{"compound": "CrVO4-type PVO4", "space_group": "Cmcm", "system": "-3.6% uniaxial strain along [100], other dimensions held", "method": "PBE", "remark": "not the ground state", "nearest-neighbor distance averaged over all atoms [angstrom]": 1.608, "distance from vanadium to the closest atom in its first coordination shell [angstrom]": 1.930, "longest V bond length in the first coordination shell [angstrom]": 2.070}
{"compound": "Ge1 O4 Zr1", "space_group": "P21/m", "system": "uniaxially strained by -1% along [010]", "method": "PBE", "length of lattice vector a [angstrom]": 5.624, "cell length b [angstrom]": 3.678, "lattice constant c [angstrom]": 7.039, "crystallographic density D_x [g/cm^3]": 5.307, "nearest-neighbor distance averaged over all atoms [angstrom]": 1.858, "distance from zirconium to the closest atom in its first coordination shell [angstrom]": 1.931}
{"compound": "C2 Nb1 Sb1", "system": "freestanding sheet, in-plane uniaxial ε = +2.4%, ⊥ shortest lattice translation, other dimensions kept constant", "method": "PBE", "remark": "doubtful", "electron affinity [eV]": 5.06}
{"compound": "As3 Ga4 P1", "space_group": "Cm", "system": "-2% (001) biaxial strain", "method": "PBEsol", "calculated VBM–CBM gap [eV]": 0.68, "measured": "As3 Ga4 P1 (alloy, F-43m): band gap = 1.72 eV (film, photoluminescence)"}
{"compound": "Cu2 Hf1 O4 V1", "space_group": "P4/mmm", "method": "PBEsol", "net spin moment [μ_B/atom]": 0.29}
{"compound": "hcp gadolinium", "space_group": "P63/mmc", "method": "PBEsol", "remark": "doubtful", "N(E) within ~0.2 eV of E_F [states/eV per atom]": 1.754, "spin polarization ratio near the Fermi energy [%]": -30.20}
{"compound": "wolframite-type scandium niobate", "space_group": "P2/c", "method": "HSEsol", "calculated direct gap E_g,dir [eV]": 5.150, "measured": "optical gap = 4.8 eV (from a fit with excitons, not a Tauc plot, at room temperature, by diffuse reflectance, on a powder)"}
{"compound": "Li2TaNbO6", "space_group": "R3", "method": "LDA", "conduction-band effective mass [m_0]": 1.20}
{"compound": "wurtzite aluminum phosphide", "space_group": "P63mc", "method": "revPBE+D3(BJ)", "lowest zone-centre optic mode frequency (negative when imaginary) [1/cm]": 94.90, "ε_∞ (isotropic average)": 8.052, "measured": "AlP (cubic, F-43m): electronic permittivity = 7.6"}
{"compound": "In4GaAlP6", "space_group": "Cm", "system": "+1.5% uniaxial strain along [100]", "method": "PBEsol", "conduction-band effective mass [m_0]": 0.08}
{"compound": "inverse spinel magnesium gallate", "space_group": "Imma", "system": "uniaxially strained by +0.75% along [001]", "method": "PBEsol", "longest Mg bond length in the first coordination shell [angstrom]": 2.071, "mean transverse normal strain [%]": -0.256}
{"compound": "LuNbO4", "space_group": "P-4m2", "method": "PBE", "remark": "doubtful", "conduction-band effective mass [m_0]": 0.64}
{"compound": "platinum", "method": "r²SCAN", "N(E) within ~0.2 eV of E_F [states/eV per atom]": 1.753, "Fermi velocity averaged over the Fermi surface [10⁵ m/s]": 4.270, "Hill shear modulus [GPa]": 55.19, "Young's modulus E in the Hill approximation [GPa]": 155.1, "stiffness matrix element C11 [GPa]": 332.9, "stiffness matrix element C12 [GPa]": 242.6, "measured": "shear modulus = 64 GPa (fcc), Young's modulus = 170 GPa (fcc), C11 = 347 GPa (cubic, single crystal, 298 K), C12 = 250.7 GPa (cubic, single crystal)"}
{"compound": "Al3 As2 Ga1 N2", "space_group": "R3m", "method": "PET-OMAD-S (machine-learned potential)", "cell volume per atom [Å³ per atom]": 16.0}
{"compound": "InGaO2", "system": "sheet", "method": "PBEsol", "mean 2D Young's modulus [N/m]": 92.02}
{"compound": "Mo1 O9 W2", "space_group": "Cmmm", "system": "-1% (010) biaxial strain", "method": "PBE", "cell volume per atom [Å³ per atom]": 15.1}